Computed values

When intermetallic Au3Pd2In (P-6m2) is calculated with r2SCAN meta-GGA, the volume is 17.3 Å³/atom.
When RbCd4P2As (R-3m) is calculated with DFT-LDA, the volume is 24.3 Å³/atom.
When CdAs2 (cadmium arsenide) (P4_32_12) is calculated with DFT (PBEsol), the volume is 26.9 Å³/atom.
When Hf2Ge (hafnium germanide) (I4/mcm) (ε_[110] = +0.5%, uniaxial) is calculated with OFR2, the volume is 18.8 Å³/atom.
We ran DFT-LDA on SnTiPtSe6 (tin titanium platinum selenide) (R3) (remark: doubtful: it relaxed to a cell whose proportions differ from the given one's by over 8%) and found that its volume is 21.8 Å³/atom.
We ran SOGGA on KRbSnCl6 (P3m1) and found that its volume is 28.5 Å³/atom.
When PbCd2S3 (lead cadmium sulfide) (Imm2) (ε_[001] = +4.5%, uniaxial) is calculated with MACE-MPA-0 (machine-learned potential), the volume is 29.4 Å³/atom.
We ran DFT (PBEsol) on Sr2NCl (P6_3/mmc) and found that its volume is 22.5 Å³/atom. Experimentally, Sr2NCl (R-3m) has a volume of 22.81 Å³/atom (diffraction).
We ran r2SCAN meta-GGA on CsAuF6 (cesium gold fluoride) (R-3m) (ε_biax = -1% in the (0001) plane) and found that its volume is 18.3 Å³/atom.
We ran DFT (PBEsol) on BaAgSiGe2 (I4mm) and found that its volume is 21.5 Å³/atom.
We ran MACE-MPA-0 (machine-learned potential) on Ag2HgSiSe4 (Pmn2_1) and found that its volume is 26.9 Å³/atom.
When intermetallic ZrAg5 (P-62m) is calculated with PET-OMAD-S (machine-learned potential), the volume is 17.4 Å³/atom.
When orthorhombic Sb2Se3 (Pnma) (-3% biaxial strain in the (010) plane) is calculated with rVV10, the volume is 27.7 Å³/atom. Measurements on unstrained Sb2Se3 (Pnma) find a volume of 26.92 Å³/atom (diffraction).
We ran r²SCAN+rVV10 on Ca2O2Br2Cl (Cm) and found that its volume is 22.2 Å³/atom.
We ran BEEF-vdW on Li2ClBr (R-3m) and found that its volume is 18.9 Å³/atom.
We ran DFT (PBEsol) on chalcopyrite ZnGeAs2 (ε_biax = +2.4% in the (110) plane) and found that its volume is 23.1 Å³/atom. Experiment gives unstrained ZnGeAs2 (I-42d) a volume of 22.40 Å³/atom (diffraction).